Computed values

According to r2SCAN, SrCaMn4P4 in Cmmm (remark: doubtful: it relaxed to a cell whose proportions differ from the given one's by over 8%) has a ΔH_f of -0.8 eV per atom.
According to r²SCAN-L, NaInSe2 in P-6m2 has a ΔH_f of -0.6 eV per atom.
According to SevenNet-0 (machine-learned potential), BaSeI in Immm has a ΔH_f of -1.7 eV per atom.
At the r2SCAN level, Ga2B2N2SbAs in Cm shows a ΔH_f of -0.1 eV per atom.
According to PBEsol, In4AlP5 in Imm2 has a ΔH_f of -0.3 eV per atom.
At the SG4 level, Ca3Hf2ZrSb6 in Cm shows a ΔH_f of -0.7 eV per atom.
At the PBEsol level, TaRuPtPd in Pmmm shows a ΔH_f of -0.5 eV per atom.
According to mBEEF, MnPt3O6 in Cmmm (remark: not the ground state; doubtful: it includes the strain energy of another functional's geometry) has a ΔH_f of -0.9 eV per atom.
According to SCAN, Cd4S2SeTe in R3m (remark: doubtful: it includes the strain energy of another functional's geometry) has a ΔH_f of -0.6 eV per atom.
At the PET-OMat-S (machine-learned potential) level, SrNiCuGa in R3m shows a ΔH_f of -0.3 eV per atom.
According to PET-MAD-S 1.6 (machine-learned potential), CuInS2 in P3m1 has a ΔH_f of -0.6 eV per atom. As measured, CuInS2 (I-42d) has a formation enthalpy of -221.7 kJ/mol, or -0.5744 eV/atom.
At the HSE06 level, LaPdSn2Si in I4mm shows a ΔH_f of -0.7 eV per atom.